Simulation summary

PBEsol run on tin sulfide SnS (Pnma), (010) facet, 4.0 Å thick finished: calculated band gap = 1.21 eV [measured: bulk SnS (Pnma): band gap = 1.1 eV]
PBEsol run on lithium magnesium vanadium oxide LiMgVO₄ (Cmcm), Cd dopant on a Li site (Cd_Li), 1 of 4 replaced finished: unit-cell edge length a = 5.615 Å, b lattice parameter = 8.716 Å, unit-cell parameter c = 6.344 Å, ⟨dNN⟩ (dopant site, 4-fold coordination) = 2.197 Å, change in cell volume per atom = 3.663 %
PBEsol run on delta′-Ti2N (I41/amd), P substituting for N, 1 in 10 finished: unit-cell edge length a = 4.171 Å, unit-cell parameter c = 8.846 Å, ⟨dNN⟩ (dopant site, 6-fold coordination) = 2.251 Å, change in cell volume per atom = 3.960 %
PET-OMat-S (machine-learned potential) run on Fe-Co-Cu compound Fe₂CoCu (Pmmm) finished: compression modulus = 146 GPa
LDA run on (112̄0) BaSrCuO₂Br surface (R3m), 6.1 Å thick finished: surface energy = 0.68 J/m2
rev-vdW-DF2 run on alpha-SnSe (Pnma), sheet, 2 layers finished: valence band maximum below the vacuum level = 4.53 eV [measured: SnSe (orthorhombic (GeS-type, Pnma)): ionisation energy = 4.92 eV ((100) face, XPS secondary cut-off)]
PET-OMAD-S+D3(BJ) (machine-learned potential) run on rock-salt AgCl (Fm3̄m) finished: average volume per atom = 19.3 A^3/atom [measured: volume = 21.33 Å³/atom (diffraction)]
PBE run on Co-Cu-Al compound CoCuAl₃ (P3m1), Au dopant on a Cu site (Au_Cu), 1 of 6 replaced finished: electronic density of states near the Fermi level (within about 0.4 eV) = 0.309 states/eV per atom
PBEsol run on SbVTe₄, nanosheet finished: electronic density of states near the Fermi level (within about 0.4 eV) = 0.554 states/eV per atom, spin polarisation near the Fermi level = 30.62 %, maximum site-projected spin moment = 1.192 Bohr magnetons
PBEsol run on ordered Mg₀.₈Zn₀.₂O (R3̄m), Ag dopant on a Zn site (Ag_Zn), 1 of 4 replaced finished: net spin magnetic moment per cell = 1.001 Bohr magnetons, maximum site-projected spin moment = 0.414 Bohr magnetons
RPBE run on ordered In₁.₅Ga₀.₅O₃ (R3), neutral interstitial F (Fᵢ), 40-atom supercell finished: net spin magnetic moment per cell = 1 Bohr magnetons, maximum site-projected spin moment = 0.111 Bohr magnetons
r²SCAN run on (112̄0) hexagonal CdS surface, 10.3 Å thick finished: calculated band gap = 2.17 eV [measured: bulk CdS (hexagonal, P63mc): band gap = 2.42 eV]
PBE run on (112̄0) CuPt-ordered In₀.₅Ga₀.₅Sb surface, 4.5 Å thick finished: calculated smallest valence-to-conduction band gap at the same k-point = 1.306 eV [measured: bulk In0.5Ga0.5Sb (alloy, F-43m): band gap = 0.34 eV]
r²SCAN run on TaTi₃Si₂Ge₂ (Pmmm), neutral Ti-on-Ta antisite (Ti_Ta), 32-atom supercell finished: electronic density of states near the Fermi level (within about 0.4 eV) = 0.541 states/eV per atom
PBEsol run on FeB-type YNi finished: average volume per atom = 19.3 A^3/atom [measured: volume = 20.34 Å³/atom (diffraction)]
r²SCAN run on Na-Ag compound NaAg₂ (Fd3̄m), neutral Na-site vacancy (V_Na), 24-atom supercell finished: mean outward relaxation of the nearest neighbours around the defect = -0.026 Å, largest host-atom relaxation distance = 0.181 Å
PBEsol run on TaSiAs (P4/nmm) finished: electronic density of states near the Fermi level (within about 0.4 eV) = 0.250 states/eV per atom
PBE+D3 run on (010) Cd₃HgS₂Se₂ surface (Cm), 8.6 Å thick finished: electron affinity = 4.44 eV
HSE06 run on GaTe, sheet finished: electron affinity = 3.32 eV
PBE run on gallium aluminum phosphide Ga₂AlP₃ (P3m1) finished: unit-cell edge length a = 3.893 Å, unit-cell parameter c = 9.533 Å, mass per unit volume = 3.442 g/cc, mean nearest-neighbour distance = 2.382 Å, shortest interatomic distance d_min = 2.381 Å
PBEsol run on (100) LaFe₂AsN surface (Cmcm), 5.8 Å thick (remark: doubtful) finished: vacuum work function = 3.81 eV
PBE0+D3(BJ) run on zinc tin oxide ZnSnO₃ (C2/m), (001) facet, 22.9 Å thick finished: calculated band gap = 3.72 eV [measured: bulk ZnSnO3 (R-3): optical gap = 3.7 eV (at an unstated temperature, by optical absorption)]
r²SCAN run on (100) In₂Al₂S₅O surface (C2), 9.1 Å thick finished: electron affinity = 4.45 eV
r2SCAN+rVV10 run on magnesium oxide MgO, Sb dopant on a Mg site (Sb_Mg), 1 of 16 replaced (remark: doubtful: it includes the strain energy of another functional's geometry) finished: substitution energy E_sub = 9.87 eV